Computed values

formula, symmetry, system, functional, remark, result, experimental value
rhombohedral Nb3Mo3Al2, R32, (01-11) facet, r2SCAN, -, surface energy σ 2.7 J m⁻², -
triclinic ordered CuIn0.75Al0.25Se2, P1, -, HSE06, -, calculated band gap in the presence of spin-orbit coupling 1.04 eV, "CuIn0.75Al0.25Se2 (alloy, I-42d): band gap 1.25 eV (film, long-wavelength edge of solar-cell quantum efficiency)"
Ba2CaMoO6, Fm-3m, -, TASK, -, calculated offset of the lowest direct gap above the band gap from the TASK meta-GGA 0.04 eV, -
cubic spinel zinc indate, -, neutral vacant O site, r2SCAN, -, vacancy-induced change in total magnetic moment 0.00 μ_B, -
Pr2CuGa3, P3m1, -, r2SCAN, -, cell volume per atom 22 Å³/atom, -
orthorhombic Sr2Rh5B4, Fmmm, -, r2SCAN, -, bulk modulus K 162 GPa, -
MgB2C2, Ibam, -, r2SCAN, -, volumetric mass density 2.55 g/cc; formation energy with respect to competing phases 140 meV atom⁻¹; atomisation energy per atom 5.95 eV atom⁻¹, -
tetragonal ZnInGaS4, I-4, (100) facet, r2SCAN+rVV10, -, ionization potential 6.5 eV, -
AcB6, Pm-3m, (110) surface, r2SCAN, -, work function 3.0 eV, -
Mg16Hf7TcO32, C2/m, -, HSEsol, -, calculated VBM–CBM gap 3.6 eV, -
monoclinic K3(SH)S, P21/c, -, r2SCAN+rVV10, -, shear modulus μ 8 GPa; modulus of elasticity 20 GPa, -
orthorhombic In2Te2S, Imm2, (110) facet, r2SCAN, -, surface energy σ 0.3 J m⁻², -
tetragonal NdBi3, I4/mmm, -, r2SCAN+rVV10, 4f levels left out, calculated VBM–CBM gap 0.0 eV, -
orthorhombic Ba5(BO3)3F, Pnma, -, r2SCAN, -, magnetic moment 0.0 μ_B/atom, -
monoclinic Sc2SiO5 (scandium oxyorthosilicate), C2/c, -, HSE06, -, calculated VBM–CBM gap 6.5 eV, -
tetragonal V4Cr5, I4/mmm, -, PBEsol, -, magnetic moment 0.0 μ_B/atom, -